Computed values

Crystal	Symmetry	Method	Result	lab value
BaH6Y2	I4/mmm	r2SCAN	ρ_calc 4.25 g/cm3; ΔE vs. competing phases 72 meV per atom; cohesive energy of the solid 3.37 eV atom⁻¹; electronic density of states at the Fermi level N(E_F) 0.28 per eV per atom	-
MnO7P2	C2/m	r2SCAN+U	max. atomic moment 2.57 μB; saturation magnetization 0.00 T; energy of the lowest non-ferromagnetic order relative to the ferromagnetic state -1 meV per magnetic atom	-
CsF7HI	Amm2	PBE	atomic volume 19.4 Å³ per atom	CsF7HI (P-1): volume 16.32 Å³/atom (120 K, diffraction)
RbCuO2	Cmcm	r2SCAN+rVV10	ρ_calc 3.98 g/cm3; ΔE vs. competing phases -61 meV per atom; cohesive energy of the solid 3.82 eV atom⁻¹	-
beryllium metaphosphate (BeP2O6)	P43212	G0W0@r2SCAN	G0W0-corrected r2SCAN minimum direct band gap 9.87 eV; direct QP gap minus fundamental QP gap (G_0W_0 from r2SCAN) 0.00 eV	-
F4FeTl	Ama2	PBE	formation energy per atom -2.07 eV atom⁻¹	-
Ce2RuZn4	P4/nmm	PBE	formation energy per atom -0.35 eV atom⁻¹	-
BaCuGe3	I4mm	r2SCAN	formation energy per atom -0.36 eV atom⁻¹	-
Ge5Mg8Mn2	I4/m	r2SCAN+rVV10	ρ_calc 3.58 g/cm3; ΔE vs. competing phases 45 meV per atom; cohesive energy of the solid 3.07 eV atom⁻¹	-
Cr5MnO16	P21/c	r2SCAN	formation energy per atom -1.78 eV atom⁻¹	-
B6Rh3Ti8	Cmmm	r2SCAN	net magnetization 0.00 μB/atom	-
SrPdGe	P213	r2SCAN	formation energy per atom -0.80 eV atom⁻¹	-
Ba2F2MgS2	I-4m2	PBEsol, harmonic	minimum PBEsol ω_opt at Γ (< 0 if imaginary) 59 cm-1; GGA-PBEsol frequency of the top Gamma-point phonon excluding the LO shift 383 cm-1; PBEsol-calculated frequency of the lowest-lying cell-doubling phonon (negative for an unstable mode) 39 cm-1; PBEsol frequency of the most unstable phonon mode (negative, or 0 if no mode is unstable) 0 cm-1; ω_max (PBEsol phonons) 392 cm-1; average phonon wavenumber in GGA-PBEsol 178 cm-1	-
CaGeN2	R-3m	PBE	net magnetization 0.00 μB/atom	-
CaCu2O4	I41/a	PBE	theoretical minimum direct band gap 0.69 eV	-
Li3O5SrTa	P-1	HSE06	theoretical electronic band gap 6.03 eV	-